First-principles data

r²SCAN run on CoPSe in Pca21 finished: average volume per atom = 14.5 Å³/atom
r2SCAN0 run on ScAl3N4 in P-43m finished: average volume per atom = 11.2 Å³/atom
r²SCAN run on Zr3O in P6_322, no. 182 finished: average volume per atom = 18.0 Å³/atom; vs experimental value: Zr3O (R-3c): volume 17.83 Å³/atom (diffraction)
r²SCAN run on Zr3Sn in Pm-3m, no. 221 finished: average volume per atom = 22.3 Å³/atom; vs experimental value: Zr3Sn (Pm-3n): volume 22.31 Å³/atom (diffraction)
PBEsol run on indium(III) telluride in R-3c, no. 167 finished: average volume per atom = 31.7 Å³/atom; vs experimental value: In2Te3 (F-43m): volume 35.18 Å³/atom (diffraction)
MACE-MPA-0 (machine-learned potential) run on Pt5Pd in P2/m, no. 10 finished: average volume per atom = 15.8 Å³/atom
PET-MAD-S 1.6 (machine-learned potential) run on calcium nitride in P-3m1, no. 164 finished: average volume per atom = 17.3 Å³/atom
r²SCAN run on InGa4P2N2Sb in Imm2 finished: average volume per atom = 18.4 Å³/atom
PBEsol run on TiNb3C2As2 in P3m1, no. 156 finished: average volume per atom = 13.7 Å³/atom
r²SCAN run on Pd8Si2P in C2/m, no. 12 finished: average volume per atom = 14.3 Å³/atom
PBEsol run on Sr3YZn4 in P4/mmm, no. 123 finished: average volume per atom = 26.2 Å³/atom
HSE06 run on ordered Ga0.5Al0.5As0.25Sb0.75 in Cm, no. 8 finished: average volume per atom = 27.5 Å³/atom